Computed values

crystal & symmetry & system & method & cell volume per atom [Å^3/atom] & experiment \\
\hline
delafossite CuGaO2 & R-3m & - & r²SCAN & 10.9 & volume 11.32 Å³/atom (diffraction) \\
SbAs$_{3}$Te$_{6}$ & P2$_{1}$/m, #11 & - & r2SCAN+rVV10 & 30.4 & - \\
AgSbN2 & I-42d & - & r²SCAN & 15.4 & - \\
SrLa$_{9}$Sn$_{2}$O$_{18}$ & P$\bar{3}$, #147 & - & HSE & 17.4 & - \\
Sc$_{5}$Ni$_{4}$Si$_{6}$ & Immm, #71 & - & r²SCAN & 15.2 & - \\
Ag$_{12}$Al$_{11}$AsSe$_{12}$S$_{12}$ & P1, #1 & - & r2SCANh & 23.0 & - \\
La$_{3}$SbO & Pm$\bar{3}$m, #221 & - & r2SCAN+rVV10 & 25.1 & - \\
Ba$_{8}$Sr$_{8}$ThTi$_{15}$O$_{48}$ & Imm2, #44 & - & r2SCANh & 12.8 & - \\
YRh$_{2}$Si & P6$_{3}$/mmc, #194 & - & r2SCAN+rVV10 & 16.4 & - \\
ZnCrP$_{2}$O$_{7}$ & P$\bar{1}$, #2 & - & HSE & 11.2 & - \\
Ba2SnS4 & P21/c & - & r2SCAN+rVV10 & 28.7 & Ba2SnS4 (Pna21): volume 29.54 Å³/atom (diffraction) \\
Tb$_{2}$FeCo$_{3}$ & R$\bar{3}$m, #166 & - & r²SCAN & 15.6 & - \\
Na$_{2}$VO$_{3}$ & Pnma, #62 & - & r2SCAN+rVV10 & 11.9 & - \\
Sr$_{3}$AlSb$_{3}$ & Cmce, #64 & - & r2SCAN+rVV10 & 34.1 & - \\
PdTe$_{4}$ & Pmna, #53 & - & rev-vdW-DF2 & 28.1 & - \\
CaV$_{3}$O$_{8}$ & P2$_{1}$/m, #11 & - & r2SCAN+U & 12.6 & - \\
NaTc$_{12}$Br$_{25}$ & P$\bar{1}$, #2 & - & r2SCAN+rVV10 & 28.4 & volume 28.01 Å³/atom (100 K, diffraction) \\
Pt$_{3}$Bi$_{4}$Te$_{2}$ & P31m, #157 & - & r2SCAN+D4 & 26.5 & - \\
orthorhombic trizirconium tetranitride & - & - & r2SCANh & 12.3 & Zr3N4 (I-43d): volume 10.94 Å³/atom (diffraction) \\
Ag$_{3}$PSe$_{4}$ & Pmn2$_{1}$, #31 & - & r²SCAN & 24.4 & - \\
Ta$_{2}$W$_{5}$ & R$\bar{3}$m, #166 & - & r²SCAN & 16.4 & - \\
Zr$_{36}$Ga$_{12}$CO$_{12}$ & Pmm2, #25 & treated as non-magnetic & r²SCAN & 16.8 & - \\
Sm$_{2}$BeGa$_{2}$O$_{7}$ & P$\bar{4}$2$_{1}$m, #113 & - & r²SCAN & 12.5 & - \\
Th$_{2}$AgZnSi$_{2}$ & Pmm2, #25 & - & r2SCAN+rVV10 & 21.6 & - \\
Ti$_{3}$W & P4/mmm, #123 & - & r²SCAN & 16.8 & - \\
zirconium(IV) molybdate & P$\bar{3}$m1, #164 & - & r²SCAN & 16.7 & ZrMo2O8 (C2/c): volume 13.00 Å³/atom (diffraction) \\
TlSnTe$_{2}$ & P$\bar{3}$m1, #164 & - & r2SCAN+rVV10 & 32.6 & - \\
ScMo & P4/nmm & - & r2SCAN+rVV10 & 19.3 & - \\
Pt$_{2}$Te$_{3}$ & R$\bar{3}$m, #166 & - & r2SCAN+rVV10 & 24.0 & volume 23.54 Å³/atom (diffraction) \\
Sc$_{4}$GaS$_{2}$ & Cmcm, #63 & - & r²SCAN & 19.6 & - \\
Zr16FeSi7 & I422 & - & r²SCAN & 19.4 & - \\
CoSn$_{8}$ & P$\bar{6}$2m, #189 & - & r2SCAN+rVV10 & 24.7 & - \\